Calculated properties

Within r2SCANh, γ-indium(III) selenide (P6_1, No. 169) is found to have an atomic volume of 30 A^3/atom. In the lab, it shows a volume of 28.22 Å³/atom (diffraction).

Within DFT-r2SCAN, Sr4O6S2 (P1, No. 1) is found to have an atomic volume of 17 A^3/atom.

LaGa2P3 (Pmc21) was studied in r2SCAN+rVV10, where its atomic volume equals 22 A^3/atom.

Within DFT-r2SCAN, the strontium ruthenium telluride SrRu2Te5 (Pca2_1, No. 29) is found to have an atomic volume of 27 A^3/atom.

Within DFT-r2SCAN, Cs5KAsI3 (C2/m) is found to have an atomic volume of 54 A^3/atom.

Fe2SiO3Se (I4/mmm) was studied in r2SCAN+rVV10, where its atomic volume equals 16 A^3/atom.

Within DFT-r2SCAN, the Sc-Pt-Ga compound ScPtGa (Pnma, No. 62) is found to have an atomic volume of 17 A^3/atom.

Within r2SCAN+rVV10, the lead tin sulfide PbSn3S4 (R3, No. 146) (ISPIN = 1) is found to have an atomic volume of 26 A^3/atom.

Within r2SCAN+U, MnYBO5 (P2_1/c, No. 14) is found to have an atomic volume of 11 A^3/atom.

Within DFT-r2SCAN, PtGeO3 (C2/c, No. 15) is found to have an atomic volume of 11 A^3/atom.

Co3NiIn6 (Cm) was studied in DFT-r2SCAN, where its atomic volume equals 18 A^3/atom.

Within DFT-r2SCAN, Ti3OsIr (I4mm) is found to have an atomic volume of 15 A^3/atom.

the platinum gold phosphide Pt4Au5P (P-3m1, No. 164) was studied in DFT-r2SCAN, where its atomic volume equals 16 A^3/atom.

Within r2SCAN+rVV10, Bi4As2S3 (Pnma, No. 62) is found to have an atomic volume of 26 A^3/atom.

Within r2SCAN+rVV10, BaTeSe2 (P-42_1m, No. 113) is found to have an atomic volume of 30 A^3/atom.

Cr2Si (P42/mmc) was studied in r2SCAN+rVV10, where its atomic volume equals 12 A^3/atom.

Within DFT-r2SCAN, Fe4SrSi2P2 (P4/nmm, No. 129) is found to have an atomic volume of 14 A^3/atom.

HfMoRu (Pmma) was studied in DFT-r2SCAN, where its atomic volume equals 16 A^3/atom.

Within r2SCAN+rVV10, Hf2S5 (Pbcn) is found to have an atomic volume of 17 A^3/atom.

AgInO5As (P2_1/c, No. 14) was studied in r2SCAN+rVV10, where its atomic volume equals 13 A^3/atom.

Within DFT-PBEsol, the chromium iron boride CrFeB2 (Pmc2_1, No. 26) is found to have an atomic volume of 8 A^3/atom.

Within r2SCAN+rVV10, Cu5TeS4 (R-3m, No. 166) is found to have an atomic volume of 18 A^3/atom.

the cobalt platinum gallium telluride CoPtGa2Te6 (R3, No. 146) was studied in r2SCAN+rVV10, where its atomic volume equals 26 A^3/atom.

Within DFT-r2SCAN, the Ti-Nb-Sn compound TiNbSn2 (Pmm2, No. 25) is found to have an atomic volume of 20 A^3/atom.